compound	space group	theory	remark	volume [Å³/atom]	measured
β-germanium nitride	-	DFT (PBE)	-	13	-
ordered Cd₀.₂₅Zn₀.₇₅O	Amm2	DFT (PBE)	-	14	-
α-nickel(II) sulfide	P6₃/mmc	PET-OMat-S (machine-learned potential)	-	13	volume = 13.60 Å³/atom (diffraction)
ordered Si₀.₅Sn₀.₅	P6₃mc	DFT (PBE)	-	28	-
Zn3Cd2HgS6	Pm	DFT (PBEsol)	-	22	-
CoNiSi₂	P4/mmm	SevenNet-0 (machine-learned potential)	doubtful: it relaxed to a cell whose proportions differ from the given one's by over 8%	11	-
α-SnSe	Pnma	rev-vdW-DF2	-	27	SnSe (Fm-3m): volume = 27.27 Å³/atom (diffraction)
Na₂Mg₂SbP	Cm	DFT (r2SCAN)	-	28	-
FeSb₂ (iron diantimonide)	Pnnm	MACE-MPA-0 (machine-learned potential)	-	20	volume = 20.94 Å³/atom (diffraction)
rhombohedral BaTiO3	R3m	PET-OMat-S (machine-learned potential)	-	14	volume = 12.84 Å³/atom (diffraction)
wurtzite cadmium sulfide	-	PBEsol+D3	-	24	volume = 25.12 Å³/atom (diffraction)
ScSnSe2I	I-4m2	DFT (PBE)	-	34	-
Hf2ZrTi2S10	C2	MACE-MPA-0+D3(BJ) (machine-learned potential)	-	21	-
4H-tin disulfide	-	r2SCAN+D3(BJ)	-	23	-
ordered W₀.₅Mo₀.₅Se₂	Pmma	PBE+D3(BJ)	-	20	-
CoFe	Cmmm	DFT (PBEsol)	-	11	CoFe (Pm-3m): volume = 11.66 Å³/atom (diffraction)
K₂PdBr₃Cl	Amm2	PET-MAD-S 1.6 (machine-learned potential)	-	33	-
Cd₃F₂BrCl₃	Fmm2	PET-MAD-S 1.6 (machine-learned potential)	-	28	-
ZnTiMoO₆	Cm	DFT (LDA)	-	11	-
K2PdF4	I4/mmm	DFT (PBEsol)	-	17	-
MgHf₂N₃I	P4/mmm	DFT (PBE)	-	15	-
wurtzite aluminum nitride	P6₃mc	DFT (PBE)	-	11	volume = 10.43 Å³/atom (diffraction)
Si₈GeCSn₆	Cm	DFT (PBE)	-	24	-
Ga3AlSb4	Cm	DFT (r2SCAN)	-	29	-